lead(II) sulfide (space group Amm2, No. 38)
functional: LDA
remark: doubtful: it includes the strain energy of another functional's geometry
E$_{form}$: -0.41 eV per atom
measured: PbS (Fm-3m): formation enthalpy = -100.4 kJ/mol (298 K)

NiCe (space group Cmcm, No. 63), ε_[010] = -0.5%, uniaxial
functional: PBEsol
average volume per atom: 19.1 Å³ per atom

CdTi$_4$Sb (space group P-6m2, No. 187)
functional: mBEEF
average volume per atom: 17.7 Å³ per atom

WTaPd4 (space group P4/mmm)
functional: SG4
bulk modulus: 225 GPa

RuZrSi (space group P-62m, No. 189), uniaxial strain ∥ [11-20]: +4.5%, transverse dimensions constant
functional: PBEsol
DOS within ~0.2 eV of E$_F$: 0.505 states/eV per atom
E$_{strained}$ − E$_{unstrained}$: 31.17 meV per atom
longitudinal stress in uniaxial tension (+) or compression (−): 13.59 GPa

ordered Hf$_{0.5}$Zr$_{0.5}$Si (space group P4/mmm, No. 123), uniaxial strain ∥ [100]: +3%, transverse dimensions constant
functional: r2SCAN
DOS within ~0.2 eV of E$_F$: 0.213 states/eV per atom
mean Fermi velocity ⟨v$_F$⟩: 4.266 10⁵ m/s
E$_{strained}$ − E$_{unstrained}$: 9.264 meV per atom
longitudinal stress in uniaxial tension (+) or compression (−): 5.106 GPa

manganese tetraboride (space group Pnnm, No. 58), ε_[100] = +0.75%, uniaxial
functional: r2SCAN
average volume per atom: 7.2 Å³ per atom
measured: unstrained MnB4 (C2/m): volume = 7.33 Å³/atom (diffraction)

alpha-MnMoO4-type chromium vanadate
functional: LDA+U
magnetic moment: 0.50 μB/atom

FeZn6 (space group Fm-3m), no spin
functional: r2SCAN
DOS within ~0.4 eV of E$_F$: 0.433 states/eV per atom
total energy with respect to the ferromagnetically initialised solution: 349.0 meV per Fe atom

NaAlSe2 (space group P-3m1)
functional: PBEsol
bulk modulus: 51 GPa

Ge$_2$H$_6$Zn (space group P2$_1$/c, No. 14)
functional: rVV10
reciprocal of the direction-averaged inverse hole effective mass: 1.012 mₑ

Ga$_5$Mn$_2$ (space group P4/mbm, No. 127)
functional: PBEsol
magnetic moment: 0.58 μB/atom
measured: saturation moment per atom = 0.3871 μB (magnetisation measurement)

Ga$_3$FeLa (space group I4mm, No. 107)
functional: PET-OMat-S (machine-learned potential)
remark: doubtful: it relaxed to a cell whose proportions differ from the given one's by over 8%
bulk modulus: 67 GPa

Hf$_2$ScRbO$_6$ (space group P4/mmm, No. 123)
functional: LDA
theoretical direct band gap: 1.656 eV

titanium ditelluride (space group P6$_3$/mmc, No. 194)
functional: HSE06+D3(BJ)
remark: doubtful: it includes the strain energy of another functional's geometry
relative energy (octahedral 1T polymorph taken as zero): 108.5 meV per atom

Li$_7$Rh (space group Fm-3m, No. 225)
functional: PBEsol
bulk modulus: 29 GPa

MnRu$_2$ (space group P-3m1, No. 164), constrained to the Fe$_2$Mn lattice
functional: PBEsol+DMFT
highest long-lived on-site d-electron moment in the paramagnetic (PM) phase: 1.493 Bohr magnetons
max. d-shell μ$_{inst}$: 2.375 Bohr magnetons
m*/m$_{band}$: 2.573

Li4Co3IrTe8 (space group R-3m)
functional: r2SCAN+rVV10
E$_{form}$: -0.30 eV per atom

InHf$_2$N (space group R-3m, No. 166), ε_[11-20] = +1%, uniaxial
functional: r2SCAN
DOS within ~0.2 eV of E$_F$: 0.378 states/eV per atom
E$_{strained}$ − E$_{unstrained}$: 1.221 meV per atom
longitudinal stress in uniaxial tension (+) or compression (−): 2.243 GPa

Sc$_3$Y$_2$LaO$_9$ (space group Cm, No. 8)
functional: PBEsol
average electron effective mass: 1.05 mₑ

Pt$_6$Eu$_2$Si (space group C2/m, No. 12)
functional: PBEsol
E$_{form}$: -0.88 eV per atom

Pd7Al (space group P-1)
functional: PBEsol
remark: without LO-TO splitting
highest phonon wavenumber at q = 0 (without LO–TO splitting): 245 cm^-1

GeSiO$_3$ (space group P2/c, No. 13)
functional: r2SCAN
E$_{form}$: -2.24 eV per atom

Al$_2$Mg$_3$P$_4$ (space group C2/c, No. 15)
functional: SevenNet-0 (machine-learned potential)
average volume per atom: 20.0 Å³ per atom

Pb$_3$BaS$_4$ (space group Cmmm, No. 65)
functional: r2SCAN
E$_{form}$: -1.10 eV per atom

Li14P2N6O3 (space group P-3), -2.4% biaxial strain in the (0001) plane
functional: PBEsol
E$_{strained}$ − E$_{unstrained}$: 7.367 meV per atom
direction-averaged in-plane stress σ$_{ip}$ (positive for tension): -5.328 GPa

InBr$_2$I (space group P6$_3$/mmc, No. 194)
functional: HSE06
remark: doubtful: two programs disagree under PBEsol
theoretical energy gap: 2.27 eV

Ni$_2$Ir$_3$La (space group P6/mmm, No. 191)
functional: MACE-MPA-0 (machine-learned potential)
remark: without LO-TO splitting
highest phonon wavenumber at q = 0 (without LO–TO splitting): 258 cm^-1

Bi$_2$NiMn$_6$ (space group P-62m, No. 189), -3% equibiaxial strain in (10-10)
functional: HSE06
remark: doubtful
spin polarization near E$_F$: 13.52 %

Be2Zn3SSe4 (space group I-4m2)
functional: evGW@r2SCAN
theoretical direct band gap: 3.643 eV

bismuthinite (Bi2S3) (space group Pnma)
functional: r2SCAN+D3(BJ)
average volume per atom: 25.0 Å³ per atom
measured: volume = 25.36 Å³/atom (diffraction)

β-mercury sulfide (space group F-43m, No. 216)
functional: HSE06+D3(BJ)
average volume per atom: 25.0 Å³ per atom
measured: volume = 25.05 Å³/atom (diffraction)